Calculated properties

SnGe3 (space group Imm2); vdW-DF3-opt1; volume 25.3 Å³ per atom
monoclinic Al$_4$GaInN$_3$P$_3$ (space group Cm, #8), uniaxial strain ε = -3% along [100]; r2SCAN0+SOC; volume 15.4 Å³ per atom
cubic BiMg$_3$N (space group Pm$\bar{3}$m, #221), P = 15 GPa; r²SCAN; volume 14.7 Å³ per atom
hexagonal AgAl$_2$CuO$_4$ (space group P$\bar{6}$m2, #187), biaxially strained by +1% in the (0001) plane; rMS-RPBEl; volume 10.9 Å³ per atom
rhombohedral AlCuS$_2$ (space group R$\bar{3}$m, #166); HSE06; volume 18.6 Å³ per atom; vs lab value: AlCuS2 (I-42d): volume 18.38 Å³/atom (diffraction)
orthorhombic Ga$_3$Hf (space group Fmmm, #69); r2SCAN+SOC; volume 16.8 Å³ per atom; vs lab value: Ga3Hf (I4/mmm): volume 17.01 Å³/atom (diffraction)
rhombohedral FeLiO$_6$Sn$_2$ (space group R3, #146); rigid-ion Morse (force field) (remark: not the ground state); volume 11.0 Å³ per atom
monoclinic MgO$_5$SiZr (space group Cc, #9); PBEsol; volume 12.3 Å³ per atom
orthorhombic Mo$_8$NbTa (space group Cmmm, #65); r²SCAN; volume 16.1 Å³ per atom
rhombohedral Mo$_2$Ti$_3$ (space group R$\bar{3}$m, #166), biaxially strained by -1% in the (0001) plane; optB88-vdW; volume 16.0 Å³ per atom
PtAg3 (space group Pm-3m), at 2 GPa; vdW-DF2; volume 18.9 Å³ per atom
orthorhombic CuInMg$_2$ (space group Cmmm, #65); r2SCAN+rVV10; volume 18.7 Å³ per atom
TiNb5 (space group Cmmm), at 7.5 GPa; r2SCAN+SOC; volume 17.1 Å³ per atom
LaAu4Pd (space group F-43m); HSE06; volume 20.0 Å³ per atom
Ba2RhNbO6 (space group Fm-3m); r²SCAN; volume 13.3 Å³ per atom
cubic CaF$_6$NaRb$_2$ (space group Fm$\bar{3}$m, #225), P = 6 GPa; PET-OMAD-S (machine-learned potential); volume 15.4 Å³ per atom
MgTa2O6 (space group P42/mnm), +1.6% uniaxial strain along [110]; r²SCAN; volume 11.5 Å³ per atom; vs lab value: unstrained MgTa2O6 (P42/mnm): volume 11.38 Å³/atom (diffraction)
alpha-rhombohedral B; r²SCAN; volume 7.2 Å³ per atom; vs lab value: volume 7.32 Å³/atom (diffraction)
tetragonal NiPtSi (space group P4/nmm, #129); MACE-MPA-0 (machine-learned potential); volume 12.9 Å³ per atom
cubic K$_2$PRb (space group Fm$\bar{3}$m, #225); r2SCAN+D3(BJ); volume 30.5 Å³ per atom
monoclinic NTaV$_2$ (space group C2/m, #12); PBEsol; volume 12.1 Å³ per atom
monoclinic Al$_4$S$_5$Se (space group Cm, #8); r2SCAN+D3(BJ); volume 20.0 Å³ per atom
tetragonal GeSi (space group P$\bar{4}$m2, #115), uniaxial strain ε = +3% along [100]; MACE-MPA-0 (machine-learned potential); volume 22.0 Å³ per atom
monoclinic Ag$_2$CdGeSeTe$_3$ (space group Cm, #8), uniaxial strain ε = +2% along [100]; Hartree-Fock; volume 35.2 Å³ per atom